Simulation summary

Compound; Symmetry; Case; Functional; Remark; Result; experimental value
TiMoTaC3 (titanium molybdenum tantalum carbide); No. 156; at 16 GPa; PET-OMat-S (machine-learned potential); -; V/N 10 Å³ per atom; -
Sc2AlSi2 (scandium aluminum silicide); No. 71; -; DFT-PBEsol; -; V/N 17 Å³ per atom; -
TcAuF6 (technetium gold fluoride); No. 148; -; DFT (LDA); doubtful: the average over energy may be far from the value at the Fermi level itself, and can even change the other way; N(E) within ~0.2 eV of E_F 1.386 states/eV per atom; -
Ag2CdSiTe4; I-4; -; DFT-PBEsol; -; V/N 31 Å³ per atom; -
HfNb3C2P2; No. 156; -; r2SCAN+rVV10+SOC; -; V/N 14 Å³ per atom; -
InLu5N6 (indium lutetium nitride); No. 12; -; DFT-PBEsol; -; V/N 13 Å³ per atom; -
TiNi3 intermetallic; No. 59; at 5 GPa; DFT-PBEsol; -; V/N 11 Å³ per atom; TiNi3 (P63/mmc) at ambient pressure: volume 11.67 Å³/atom (diffraction)
Mo2NbVSe8 (molybdenum niobium vanadium selenide); No. 25; -; HSE06+D3(BJ); -; net spin moment 0.1 μ_B/atom; -
Ba3BiO (barium bismuth oxide); No. 221; -1% biaxial strain in the (111) plane; MN12-SX; -; N(E) within ~0.2 eV of E_F 0.518 states/eV per atom; -
Ti4CoNiAl5; Pm; -; TM; -; N(E) within ~0.4 eV of E_F 0.602 states/eV per atom; -
Sr2HgPAs; No. 36; -; DFT-r2SCAN; -; min. optical phonon freq. at Γ (imag. as negative) 47.80 1/cm; -
ordered Cd0.5Zn0.5S0.25Se0.75; No. 156; -; r2SCAN0; -; calculated band gap E_g 2.9 eV; -